DFT results

BiAs (space group R3m) | GGA-PBE | volume 28.9 Å³/atom
HgTe (space group F-43m) | MACE-MPA-0 (machine-learned potential) | volume 37.1 Å³/atom [lab value: volume 33.85 Å³/atom (diffraction)]
Tl<sub>2</sub>MnGeTe<sub>4</sub> (space group I-42m), (001) in-plane biaxial strain of +1.2% | SevenNet-0 (machine-learned potential) | volume 33.0 Å³/atom [lab value: unstrained Tl2MnGeTe4 (I-42m): volume 30.70 Å³/atom (175 K, diffraction)]
Nb<sub>2</sub>WMoS<sub>8</sub> (space group Cm), (100) in-plane biaxial strain of -2.4% | PBE+D3(BJ) | volume 17.0 Å³/atom
Mo<sub>2</sub>NiAl (space group Fm-3m), at 6 GPa | GGA-PBEsol | volume 13.5 Å³/atom
Zr<sub>5</sub>Al<sub>2</sub>C<sub>3</sub> (space group R-3m) | GGA-PBEsol | volume 16.2 Å³/atom
BiSbSe3 (space group P21/m) | SevenNet-0+D3(BJ) (machine-learned potential) | volume 27.3 Å³/atom
HAlO<sub>2</sub> (space group Pmn2<sub>1</sub>) | MACE-MPA-0 (machine-learned potential) | volume 7.3 Å³/atom [lab value: volume 7.05 Å³/atom (diffraction)]
Te (space group Pm-3m), started as C2/m | rVV10 | volume 33.9 Å³/atom [lab value: Te (P3221): volume 33.77 Å³/atom (diffraction)]
cubic CaF<sub>2</sub>, uniaxial strain ε = -1% along [001] | PBE+D3(BJ) | volume 13.6 Å³/atom [lab value: unstrained CaF2 (Fm-3m): volume 13.59 Å³/atom (298 K, diffraction)]
HfWO<sub>5</sub> (space group Pmn2<sub>1</sub>) | GGA-PBEsol | volume 14.1 Å³/atom
RbZn<sub>2</sub>BO<sub>3</sub>F<sub>2</sub> (space group R32) | SevenNet-0 (machine-learned potential) (remark: doubtful: it relaxed to a cell whose proportions differ from the given one's by over 8%) | volume 18.1 Å³/atom
Cd<sub>6</sub>Se<sub>5</sub>Te (space group Cm), (010) in-plane biaxial strain of +2.25% | MACE-MPA-0 (machine-learned potential) | volume 32.1 Å³/atom
Lu<sub>2</sub>SiO<sub>5</sub> (space group P2<sub>1</sub>/c), (001) in-plane biaxial strain of -2.25% | GGA-PBE | volume 12.2 Å³/atom [lab value: unstrained Lu2SiO5 (P21/c): volume 12.04 Å³/atom (diffraction)]
L12 TiNi3 (space group Pm-3m) | PET-OMat-S (machine-learned potential) | volume 11.7 Å³/atom [lab value: TiNi3 (P63/mmc): volume 11.67 Å³/atom (diffraction)]
cubic perovskite CaHfO3 (space group Pm-3m) | GGA-PBE | volume 13.8 Å³/atom
SnZrSi<sub>2</sub>O<sub>8</sub> (space group I-4m2) | rigid-ion Morse (force field) | volume 10.8 Å³/atom
LuNi<sub>5</sub> (space group P6/mmm) | MACE-MPA-0 (machine-learned potential) | volume 13.3 Å³/atom [lab value: volume 13.39 Å³/atom (diffraction)]
MgLi<sub>2</sub> (space group Fd-3m) | rVV10 | volume 19.5 Å³/atom
SbTe<sub>3</sub> (space group R3m), at 2 GPa | GGA-PBEsol | volume 28.8 Å³/atom
M'-type YTaO<sub>4</sub>, input structure: Pc, No. 7 | GGA-PBEsol | volume 12.1 Å³/atom [lab value: volume 12.21 Å³/atom (diffraction)]
SnZrSe<sub>3</sub> (space group R3m) | GGA-PBEsol | volume 29.3 Å³/atom
ScTaPd<sub>2</sub>Ge<sub>2</sub> (space group R3m) | PET-OMat-S (machine-learned potential) | volume 18.8 Å³/atom
cubic perovskite AlBiO<sub>3</sub> (space group Pm-3m) | r²SCAN | volume 10.6 Å³/atom